First-principles data

1. rhombohedral intermetallic SrNiAuCd (space group R3m, No. 160), +4.5% equibiaxial strain in (11-20), other strain components zero: r2SCAN mean nearest-neighbor separation 2.761 angstrom, minimum first-shell coordination distance d<sub>min</sub> of Sr 2.989 angstrom, first-shell Sr bond distance (max.) 3.777 angstrom
2. TiCuZnIn (space group F-43m): PBEsol average Fermi velocity 2.979 10⁵ m/s, Hill-averaged shear modulus G<sub>H</sub> 40.11 GPa, VRH Young's modulus 108.1 GPa, C<sub>11</sub> 143.4 GPa, C<sub>12</sub> 105.9 GPa, C<sub>44</sub> 66.42 GPa
3. monoclinic PdB<sub>2</sub>O<sub>4</sub> (space group C2/c, No. 15): r2SCAN E<sub>f</sub> -1.8 eV per atom
4. wurtzite GaP (space group P63mc), +1.6% uniaxial strain along [11-20], other dimensions held: r2SCAN strain energy E<sub>s</sub> 2.539 meV per atom, applied uniaxial stress (σ > 0 for tension) 2.666 GPa
5. CsK2LiCl4 (space group Cmmm): PBEsol (remark: doubtful) harmonic average of the effective mass of holes over crystal directions 1.591 m0
6. trigonal intermetallic Cu<sub>2</sub>Au<sub>7</sub> (space group P-31m, No. 162): HSE06 C<sub>33</sub> 201.0 GPa, C<sub>44</sub> 29.54 GPa, highest phonon frequency at q = 0 for the cell used in the calculation 164.6 1/cm, Voigt-Reuss-Hill Poisson ratio ν<sub>VRH</sub> 0.436, polycrystalline P-wave velocity 3.151 km/s, speed of sound (shear waves, polycrystal) 1.063 km/s
7. trigonal AuGeAs (space group P3m1, No. 156): WC mean atomic volume 19 A^3/atom
8. trigonal Ca<sub>3</sub>Se<sub>2</sub>Te (space group P-3m1, No. 164): LDA C<sub>13</sub> 35.93 GPa, C<sub>33</sub> 85.85 GPa, C<sub>44</sub> 43.05 GPa, Voigt-Reuss-Hill Poisson ratio ν<sub>VRH</sub> 0.235, polycrystalline P-wave velocity 4.769 km/s, speed of sound (shear waves, polycrystal) 2.806 km/s
9. orthorhombic zirconium monogermanide (space group Cmcm, No. 63), under biaxial strain of -3% in the (001) plane: PET-OMAD-S (machine-learned potential) mean atomic volume 18 A^3/atom
10. Sn9Si (space group R3m): LDA mean density of states in a window of roughly ±0.2 eV centred on E<sub>F</sub> 0.040 states/eV per atom, Hill-averaged shear modulus G<sub>H</sub> 29.29 GPa, VRH Young's modulus 73.16 GPa, C<sub>11</sub> 91.02 GPa, C<sub>12</sub> 30.61 GPa, C<sub>13</sub> 23.74 GPa
11. hexagonal potassium lithium sulfide (KLiS) (space group P-6m2, No. 187): PBEsol (remark: doubtful) harmonic average of the effective mass of holes over crystal directions 1.145 m0
12. tetragonal intermetallic Sr<sub>2</sub>In (space group I4/mmm, No. 139): OFR2 mean atomic volume 40 A^3/atom
13. monoclinic silicon(IV) oxide (space group C2, No. 5), [100] axis strained uniaxially by -1.5%: LDA calculated E<sub>g</sub>^dir 5.732 eV [experiment: unstrained SiO2 (P42/mnm): optical gap = 8.75 eV (single crystal, 290 K, optical absorption threshold)]
14. InGa2AlN2P2 (space group Pm): MS1 Ga<sub>3</sub>AlN<sub>2</sub>P<sub>2</sub>–In<sub>3</sub>AlN<sub>2</sub>P<sub>2</sub> mixing energy (Amm2 endmembers as reference) 15.31 meV per atom
15. monoclinic C<sub>2</sub>BiO<sub>3</sub> (space group C2/m, No. 12), under biaxial strain of -0.8% in the (100) plane: MACE-MPA-0+D3(BJ) (machine-learned potential) strain energy E<sub>s</sub> 0.760 meV per atom, average in-plane stress (σ<sub>xx</sub> + σ<sub>yy</sub>)/2 (tensile > 0) -1.069 GPa
16. CoFI (space group P21/m): HSE06 highest spin moment of any atom 2.699 μ_B
17. rhombohedral rubidium silver rhodium fluoride (RbAg<sub>2</sub>RhF<sub>6</sub>) (space group R-3, No. 148), under biaxial strain of +1.6% in the (11-20) plane: PBEsol (remark: without LO-TO splitting) highest optical phonon frequency at Γ 497 1/cm
18. monoclinic Cs<sub>2</sub>Al<sub>2</sub>P<sub>2</sub>S (space group C2/m, No. 12): r2SCAN ε<sub>s</sub> 10
19. orthorhombic hafnium chromium nitride (Hf<sub>2</sub>CrN<sub>3</sub>) (space group Immm, No. 71), under biaxial strain of -1.5% in the (001) plane: r2SCAN (remark: without LO-TO splitting) highest optical phonon frequency at Γ 667 1/cm
20. orthorhombic vanadium zirconium titanium nitride (VZr<sub>2</sub>TiN<sub>4</sub>) (space group Cmmm, No. 65): PBEsol E<sub>f</sub> -1.6 eV per atom
21. orthorhombic La<sub>4</sub>Cu<sub>2</sub>LiZnSi<sub>4</sub> (space group Imm2, No. 44): SevenNet-l3i5 (machine-learned potential) mean atomic volume 22 A^3/atom
22. hexagonal YTlSSe (space group P-6m2, No. 187), [0001] axis strained uniaxially by -3.6%: LC-ωPBE mean atomic volume 27 A^3/atom
23. tetragonal ordered Sc<sub>0.5</sub>Ga<sub>0.25</sub>Al<sub>0.25</sub>N (space group P4/mmm, No. 123): PBEsol Debye characteristic temperature from elastic data 861.9 K
24. monoclinic ordered Mg<sub>0.5</sub>Zn<sub>0.25</sub>Cd<sub>0.25</sub>Te (space group Pm, No. 6), under biaxial strain of +1.2% in the (001) plane: PBEsol calculated E<sub>g</sub>^dir 1.383 eV